We ran r²SCAN on rock-salt NaI and found that its static dielectric constant is 7.0. Measurements on it find a static permittivity of 7.28 (298 K).
We ran GGA-PBEsol on Na4AgCl3Br2 [Immm] and found that its static dielectric constant is 8.8.
When Mg2SnSiN4 [Pc] is calculated with GGA-PBEsol, the static dielectric constant is 9.8.
We ran GGA-PBE on ilmenite-type MgSnO3 and found that its static dielectric constant is 11.0. Experiment gives MgSnO3 (phase not stated) a static permittivity of 33 (ceramic, 293 K, at 1 MHz).
We ran GGA-PBEsol on Cd2P3I [C2/c] and found that its static dielectric constant is 18.7.
We ran GGA-PBE on double perovskite Cs2AgSbCl6 [Fm-3m] and found that its static dielectric constant is 14.8.
We ran GGA-PBEsol on Zn4Se2TeS [I-42m] (remark: doubtful) and found that its static dielectric constant is 10.5.
We ran GGA-PBEsol on AlIn2GaO6 [R3] and found that its static dielectric constant is 13.9.
When ordered Ba0.25Sr0.75S [Pm-3m] is calculated with GGA-PBE, the static dielectric constant is 13.9.
We ran GGA-PBE on BaSrF2Cl2 [Imma] and found that its static dielectric constant is 11.4.
When fluorite-type BaF2 is calculated with GGA-PBEsol, the static dielectric constant is 8.3. In the lab, BaF2 (Fm-3m) shows a static permittivity of 7.33 (fluorite).
We ran r²SCAN on Sn2GeSiO8 [C2] and found that its static dielectric constant is 5.6.
We ran GGA-PBEsol on defect chalcopyrite ZnAl2Se4 and found that its static dielectric constant is 9.2.
When HfSiO4 [I-4m2] is calculated with GGA-PBEsol, the static dielectric constant is 15.7. Experiment gives HfSiO4 (amorphous) a static permittivity of 11.
We ran GGA-PBE on H2YGaO4 [Pm] and found that its static dielectric constant is 19.3.
When TiMoN2O2 [C2/m] is calculated with GGA-PBEsol, the static dielectric constant is 65.5.
We ran GGA-PBE on ZrSi2N4 [I-42d] and found that its static dielectric constant is 21.5.
When NbS2Br2 [C2/m] is calculated with PBE+D3(BJ), the static dielectric constant is 6.9.
We ran GGA-PBE on Mg2SnGeO6 [R3] and found that its static dielectric constant is 11.8.
We ran GGA-PBEsol on Al4P2AsSb [Pmm2] (remark: doubtful) and found that its static dielectric constant is 11.7.
We ran GGA-PBEsol on InAlO3 [R3m] and found that its static dielectric constant is 10.2.
When Hf2ZrTiN4Br4 [Fmm2] is calculated with PBE+D3(BJ), the static dielectric constant is 23.9.
We ran GGA-PBE on Al3GaN4 [P-43m] and found that its static dielectric constant is 9.1.
We ran GGA-PBEsol on Rb2Sn2O3 [R-3m] (remark: doubtful) and found that its static dielectric constant is 10.5.
We ran GGA-PBEsol on pretulite (ScPO4) and found that its static dielectric constant is 11.4.
When ScAlO3 [R32] is calculated with GGA-PBE, the static dielectric constant is 17.1.
When Na2MgSeS [I212121] is calculated with GGA-PBEsol, the static dielectric constant is 7.0.
We ran GGA-PBEsol on MgGeO3 [R32] and found that its static dielectric constant is 11.4. In the lab, MgGeO3 (Pbca) shows a static permittivity of 6.8 (polycrystal, microwave dielectric measurement).
When ZnTe [F-43m] is calculated with GGA-PBE (remark: doubtful), the static dielectric constant is 12.2. When it is measured, the static permittivity is 10.4 (cubic, 300 K).
We ran GGA-PBE on MgO (remark: doubtful) and found that its static dielectric constant is 10.7. As measured, it has a static permittivity of 9.8 (bulk).
We ran GGA-PBE on Li2TaNbO6 [R3] and found that its static dielectric constant is 41.0.
We ran GGA-PBEsol on spinel Sc2ZnO4 and found that its static dielectric constant is 16.8.